Simulation summary

Compound & Symmetry & System & Method & Remark & Result & experiment \\
\hline
cubic antiperovskite Ca3NSb & - & - & GGA-PBEsol & - & hole eff. mass (directional harmonic avg.) 0.137 m0 & - \\
lead titanium oxide & P4mm & at p = 8 GPa & LDA & doubtful & average electron effective mass 0.66 m0 & - \\
Al3Ag intermetallic & P4/mmm & fixed Ru3Ag cell & LDA & - & computed band gap E_g 0.0 eV & - \\
HfZrC2 (hafnium zirconium carbide) & P4/nmm & superlattice period 2 + 2 & GGA-PBEsol & - & phonon-induced electrical resistivity parallel to the basal plane at 300 K 16.71 uOhm cm; c-axis electron-phonon resistivity at 300 K 15.71 uOhm cm; λ 0.173; conduction-electron mean free path at 300 K 22.40 nm & - \\
HfSiC2 & R3m & - & GLLB-SC & - & hole eff. mass (directional harmonic avg.) 1.224 m0 & - \\
W2VN3 & P-6m2 & - & r²SCAN & - & lowest Γ-point phonon frequency excluding acoustic modes (imaginary reported as negative) 105.2 cm⁻¹; c-axis electron-phonon resistivity at 300 K 23.06 uOhm cm; λ 0.845; conduction-electron mean free path at 300 K 3.298 nm & - \\
L12 Cu3Pd & - & - & PET-OMAD-S (machine-learned potential) & - & ν_H 0.348; polycrystalline longitudinal sound velocity 4.866 km s⁻¹; S-wave velocity of the polycrystalline material 2.348 km s⁻¹; elastic-constant Debye temperature T_D 341.2 K & Cu3Pd (Fm-3m): Debye temperature = 323 K (calorimetric, disordered) \\
iron pyrite (FeS2) & - & - & GGA-PBEsol & - & Hill shear modulus 151.8 GPa; polycrystalline Young's modulus (Hill) 356.6 GPa; c11 455.5 GPa; c12 46.15 GPa; c44 124.1 GPa & shear modulus = 132.5 GPa (pyrite, isotropic polycrystalline average), Young's modulus = 299.9 GPa (pyrite), C11 = 361 GPa (cubic, single crystal), C12 = 31 GPa (pyrite, single crystal, 298 K), C44 = 105.2 GPa (pyrite, single crystal, 298 K) \\
LuAuGe (lutetium gold germanide) & P63mc & at p = 12 GPa & GGA-PBEsol & doubtful & phonon-induced electrical resistivity parallel to the basal plane at 300 K 41.26 uOhm cm; c-axis electron-phonon resistivity at 300 K 100.8 uOhm cm; λ 0.178; conduction-electron mean free path at 300 K 20.34 nm & LuAuGe (P63mc) at ambient pressure: resistivity = 90 μΩ cm (polycrystal, 300 K) \\
aluminum & Fm-3m & -0.5% strain applied along the [110] axis & r²SCAN & - & λ 0.368; conduction-electron mean free path at 300 K 27.64 nm & unstrained Al (Fm-3m): electron–phonon coupling constant = 0.38 (by McMillan's formula) \\
zinc-blende gallium(III) phosphide & - & under biaxial strain of -2% in the (111) plane & PBE+D4 & - & ε_∞ (isotropic average) 10.16; static refractive index n(0) averaged over directions 3.188 & unstrained GaP (F-43m): electronic permittivity = 9.1 (300 K), refractive index = 3.02 \\
α-diplatinum silicide & - & - & r²SCAN & - & electron-phonon resistivity at 300 K 4 uOhm cm & Pt2Si (I4/mmm): resistivity = 35.2 μΩ cm (film, 295 K, four-point probe) \\